Calculated properties

DFT-PBEsol predicts that ZrTi2V2N5 (space group I4/mmm) has a mean atomic volume of 9.6 A^3/atom.
MACE-MPA-0 (machine-learned potential) gives rhombohedral Co₂NiV (space group No. 166) a mean atomic volume of 11.1 A^3/atom.
DFT-r2SCAN gives monoclinic NiSi₂V₂ (space group No. 12) a mean atomic volume of 12.5 A^3/atom.
PET-MAD-S 1.6 (machine-learned potential) gives cubic Cl₆Rb₂Ta (space group No. 225) a mean atomic volume of 28.3 A^3/atom.
MACE-MPA-0+D3(BJ) (machine-learned potential) predicts that rhombohedral hafnium disulphide (space group No. 166) has a mean atomic volume of 22.1 A^3/atom.
DFT-HSE06 predicts that monoclinic Pb₃Se₂Te (space group No. 12) has a mean atomic volume of 31.1 A^3/atom.
DFT-r2SCAN gives monoclinic GeN₈SiSn₂Zn₄ (space group No. 6) a mean atomic volume of 12.1 A^3/atom.
Experiment gives Zn2V2O7 (C2/m) a volume of 12.71 Å³/atom (diffraction). PET-OMAD-S (machine-learned potential) predicts that beta-zinc pyrovanadate has a mean atomic volume of 12.0 A^3/atom.